We ran DFT-PBEsol on Ga5PAs2Sb2 (space group R3m) and found that its V/N is 24.4 Å^3/atom.
We ran DFT-PBE on InGaN2 (space group No. 156) (+0.5% uniaxial strain along [0001]) and found that its V/N is 13.9 Å^3/atom.
We ran DFT-PBEsol on InGa2AlP4 (space group P-4m2) and found that its V/N is 21.4 Å^3/atom.
When WMoS2Se2 (space group No. 156) (at 0.5 GPa) is calculated with GFN1-xTB (tight binding), the V/N is 18.0 Å^3/atom.
When Ir3Ni5Ge2Si6 (space group No. 6) (+1% biaxial strain in the (001) plane) is calculated with PET-OMat-S (machine-learned potential), the V/N is 13.7 Å^3/atom.
When Mn2GaAl (space group No. 47) (spins alternating (001) planes) is calculated with RPBE, the V/N is 14.1 Å^3/atom.
When HgScF4 (space group No. 166) is calculated with SevenNet-0 (machine-learned potential), the V/N is 14.7 Å^3/atom.
When NiCo2Si6 (space group No. 164) is calculated with SevenNet-l3i5 (machine-learned potential), the V/N is 12.9 Å^3/atom.
When MgGeP2 (space group No. 33) is calculated with SevenNet-l3i5 (machine-learned potential), the V/N is 22.6 Å^3/atom.
We ran PET-MAD-S 1.6+D3(BJ) (machine-learned potential) on KNaGeF6 (space group F-43m) (-1% biaxial strain in the (001) plane) and found that its V/N is 14.3 Å^3/atom.
We ran PET-MAD-S 1.6 (machine-learned potential) on NaSnHBr2 (space group No. 123) and found that its V/N is 27.2 Å^3/atom.
When B2 TiAu (space group No. 221) is calculated with DFT-PBE, the V/N is 17.5 Å^3/atom. Experiment gives it a volume of 17.23 Å³/atom (diffraction).